Simulation summary

SnCo$_{2}$Ge$_{2}$ (No. 164) was studied in vdW-DF-cx, where its V/N equals 15.1 Å3/atom.

Within HSE06, AlIn$_{3}$Sb$_{4}$ (No. 6) (on the lattice of Ga3AlSb4) is found to have a computed bandgap of 1.17 eV.

Within PBEsol, NiTeSe (Pmn21) (on the lattice of PdTeSe) is found to have a resistivity ρ at 300 K of 50.6 micro-ohm cm.

Within PET-MAD-S 1.6 (machine-learned potential), Ag$_{3}$PS$_{4}$ (No. 31) is found to have a V/N of 21.3 Å3/atom. When it is measured, the volume is 21.32 Å³/atom (diffraction).

Ga$_{2}$CuAuTe$_{4}$ (No. 121) was studied in r2SCAN+SOC, where its enthalpy of formation equals -0.28 eV/atom.

VWTe$_{4}$ (No. 160) was studied in r2SCAN+rVV10, where its largest atomic spin magnetic moment equals 1.254 μB.

KNa4CuO2Se (P4/mmm) (+3% uniaxial strain along [001]) was studied in r2SCAN, where its length of lattice vector a equals 4.595 Å, its c equals 8.973 Å, its volumetric mass density equals 2.678 g/cm³, its average nearest-neighbor distance ⟨d$_{NN}$⟩ equals 2.294 Å, its minimum distance from Cu to its nearest neighbors equals 1.795 Å and its longest Cu bond length in the first coordination shell equals 1.795 Å.

Within PBEsol, InZn$_{3}$O$_{4}$ (No. 121) is found to have a C33 of 155.0 GPa, a C44 of 45.78 GPa, a Poisson's ratio (Voigt–Reuss–Hill average) of 0.382, a longitudinal sound velocity v$_{l}$ (polycrystalline) of 5.372 km/s, a transverse elastic wave velocity in the polycrystal of 2.349 km/s and a θ$_{D}$^el of 336.0 K.

Bi$_{4}$SnAl$_{2}$Zn (No. 121) was studied in PBEsol, where its computed bandgap equals 0.00 eV.

Within r2SCAN+D3(BJ), AlSb$_{3}$Nb$_{4}$O$_{16}$ (No. 1) (remark: doubtful) is found to have an effective mass of electrons of 1.46 m_0.

Within PBEsol, Lu5Co4Cu (P4/mmm) is found to have an average DOS within approximately ±0.2 eV of the Fermi level of 0.587 states/eV per atom, a spin polarisation near the Fermi level of 1.93 % and a largest atomic spin magnetic moment of 0.430 μB.

Within PET-OMAD-S (machine-learned potential), ZrSi$_{2}$C$_{3}$ (No. 44) is found to have a V/N of 12.1 Å3/atom.

Al$_{5}$Co$_{4}$Nb (No. 123) was studied in r2SCAN, where its average DOS within approximately ±0.2 eV of the Fermi level equals 0.471 states/eV per atom.

ZnHgCd$_{2}$S$_{4}$ (No. 38) was studied in HSE06, where its computed bandgap equals 1.72 eV.

Within PET-MAD-S 1.6 (machine-learned potential), YLaLi$_{2}$Te$_{4}$ (No. 10) is found to have a V/N of 30.0 Å3/atom.

Pt$_{3}$Zr$_{2}$Ca (No. 123) was studied in PBEsol, where its V/N equals 19.6 Å3/atom.

Nb3Rh (P4/mmm) was studied in HSE06 (remark: doubtful: it includes the strain energy of another functional's geometry), where its ΔE (vs. Pm-3n phase) equals 99.75 meV per atom.

Within B3LYP+SOC, RbCsBr$_{2}$F$_{2}$ (No. 107) (at 4 GPa) is found to have a V/N of 26.5 Å3/atom.

Within r2SCAN, NbTi$_{2}$Si$_{2}$ (No. 127) (+3% uniaxial strain along [110], other dimensions held) (remark: without LO-TO splitting) is found to have a highest Γ-point phonon frequency of 455 1/cm.

Within LDA, NaSe (Cmce) (remark: doubtful) is found to have an average electronic part of the relative permittivity of 7.341 and a direction-averaged n(0) of 2.709.

Within MS1, TiCs$_{2}$IBr$_{4}$Cl (No. 107) is found to have a computed bandgap of 1.70 eV.

Ag3Au (P63/mmc) was studied in PBEsol, where its enthalpy of formation equals -0.03 eV/atom.

Within OFR2, hexagonal MoP (+2% biaxial strain in the (11-20) plane) is found to have a V/N of 14.7 Å3/atom. Experiment gives unstrained MoP (P-6m2) a volume of 14.35 Å³/atom (diffraction).

Within r2SCAN+SOC, MoTiC$_{2}$ (No. 160) is found to have an average DOS within approximately ±0.2 eV of the Fermi level of 0.050 states/eV per atom.

Within HSE06, AgK$_{2}$Cs$_{3}$Sb$_{2}$ (No. 166) (-3% biaxial strain in the (0001) plane) is found to have a length of lattice vector a of 6.108 Å, a c of 30.01 Å, a volumetric mass density of 4.256 g/cm³, an average nearest-neighbor distance ⟨d$_{NN}$⟩ of 3.316 Å, a minimum distance from K to its nearest neighbors of 3.618 Å and a longest K bond length in the first coordination shell of 3.823 Å.

LaKSe$_{2}$ (No. 194) was studied in RS-DDH, where its computed direct gap E$_{g}$,dir equals 3.833 eV.

Hf$_{3}$CO$_{2}$ (No. 71) was studied in MACE-MPA-0 (machine-learned potential) (remark: doubtful: the cell is unstable against strain in DFT), where its VRH shear modulus G equals 55.89 GPa, its E$_{Hill}$ equals 153.5 GPa, its Poisson's ratio (Voigt–Reuss–Hill average) equals 0.373, its longitudinal sound velocity v$_{l}$ (polycrystalline) equals 4.605 km/s, its transverse elastic wave velocity in the polycrystal equals 2.071 km/s and its θ$_{D}$^el equals 301.2 K.

Within r2SCAN, Zr$_{2}$Pt$_{2}$GeSn (No. 160) is found to have a frequency of the lowest Γ-point optical mode (negative values denote imaginary frequencies) of 81.72 1/cm, an average electronic part of the relative permittivity of 15.85 and a direction-averaged n(0) of 3.981.

SnAg$_{2}$Y$_{2}$ (No. 10) was studied in GAM (remark: doubtful: it relaxed to a cell whose proportions differ from the given one's by over 8%), where its V/N equals 24.6 Å3/atom.

Within PBEsol, Cs2SnGeF2Br4 (Pm) is found to have an average electronic part of the relative permittivity of 4.039 and a direction-averaged n(0) of 2.010.

Within PBEsol, MgCd$_{5}$S$_{4}$Se$_{2}$ (No. 25) (remark: doubtful) is found to have a total (electronic + ionic) dielectric constant of 9.6.

Within r2SCAN, bcc Ba (+3% biaxial strain in the (001) plane) is found to have a 300 K lattice-scattering resistivity in the basal plane of 26.07 micro-ohm cm, a c-axis ρ$_{e}$-ph at 300 K of 27.82 micro-ohm cm, an electron-phonon coupling constant λ of 0.218 and an electron mean free path at 300 K of 14.32 nm. Experimentally, unstrained Ba (Im-3m) has a resistivity of 35 μΩ cm. Experimentally, unstrained Ba (bcc, Im-3m) has a resistivity of 35.7 μΩ cm (293 K).